DFT results

Calculations on KIn2CSb [P4mm] (-1.5% (001) biaxial strain) with MACE-MPA-0 (machine-learned potential) yield a total energy per atom referenced to zero strain of 2.232 meV/atom and an avg. in-plane stress (+ = tension) of -0.817 GPa. With PBE, we obtain for Hf2Si3Ge5 [R3m] a volume per atom of 24.3 Å^3/atom. With PBE, we obtain for intermetallic Mn2PtPdNi4 [Pmmm] a magnetization M of 1.22 μ_B/atom. With PBE+D3(BJ), we obtain for montroydite (mercury(II) oxide) a volume per atom of 16.9 Å^3/atom. When HgO (Pnma) is measured, the volume is 16.07 Å³/atom (diffraction). Calculations on monoclinic InGaO3 [C2/m] (-0.8% biaxial strain in the (001) plane) with PET-OMAD-S (machine-learned potential) yield a total energy per atom referenced to zero strain of 1.368 meV/atom and an avg. in-plane stress (+ = tension) of -2.277 GPa. With HSE06, we obtain for wurtzite aluminum arsenide [P6_3mc] a computed E_g of 2.43 eV. Experiment gives AlAs (F-43m) a band gap of 2.16 eV. Calculations on wurtzite indium arsenide [P6_3mc] with PET-MAD-S 1.6 (machine-learned potential) yield a volume per atom of 28.4 Å^3/atom. In the lab, InAs (F-43m) shows a volume of 27.79 Å³/atom (diffraction). With PBE+D3(BJ), we obtain for W2S3Se [P3m1] (+2% strain applied along the [11-20] axis) (remark: doubtful) a conduction-band effective mass of 0.52 m_e.